Calculated properties

ordered Hf0.5Zr0.5SSe0.5Te0.5 (Pm), superlattice period 2 + 2 / r2SCAN / computed energy gap: 0.00 eV
Co2FeMnNi2Pt2 (P4/mmm), superlattice period 2 + 2 / PBE / volume per atom: 12.6 Å3/atom
TaNbN2 (P-6m2) / WC (remark: doubtful: it includes the strain energy of another functional's geometry) / enthalpy of formation: -1.32 eV atom⁻¹
AlGa4InP6 (P3m1), superlattice period 2 + 2 / PBEsol / directionally averaged hole effective mass (harmonic mean): 0.323 m_0
MoN (P63/mmc) / vdW-DF / electronic DOS in a window of about ±0.4 eV centered on the Fermi energy: 0.394 states/eV per atom
Bi2S3, nanosheet, parallel bilayer, S-on-S stacking / PBE+D3(BJ) / VBM depth below vacuum: 6.26 eV
AlAsHf2Te2 (P-4m2) / PET-OMat-S (machine-learned potential) / volume per atom: 22.7 Å3/atom
TiAu (P-3m1), 4 + 4 superlattice / MACE-MPA-0 (machine-learned potential) / volume per atom: 17.7 Å3/atom [experiment: TiAu (Pm-3m): volume = 17.23 Å³/atom (diffraction)]
AlInMnNi (P4mm), superlattice period 3 + 3 / PBE / enthalpy of formation: -0.19 eV atom⁻¹
SSeV, nanosheet, bilayer, 0° twist, Se atop V / LDA (remark: doubtful) / work function Φ: 5.73 eV
CeLaSSeTa2 (P4mm), superlattice period 1 + 1 / LDA / electronic DOS in a window of about ±0.4 eV centered on the Fermi energy: 1.441 states/eV per atom
Bi2SeTe2, nanosheet, bilayer, 0° twist, Te atop Se / HSEsol (remark: doubtful) / VBM depth below vacuum: 6.20 eV
VCr (Pm-3m), 1 + 1 superlattice / PBEsol / volume per atom: 11.9 Å3/atom
InAlSbAs (Pm), 1 + 1 superlattice / PET-OMAD-S+D3(BJ) (machine-learned potential) / volume per atom: 27.6 Å3/atom
SeTeZr, nanosheet, 2L, θ = 180°, Te-over-hollow registry / LDA (remark: doubtful) / electron affinity (EA): 5.48 eV
GaSe, nanosheet, bilayer, one layer rotated by 180°, Se directly above Ga / LAK / computed Eg (direct): 2.395 eV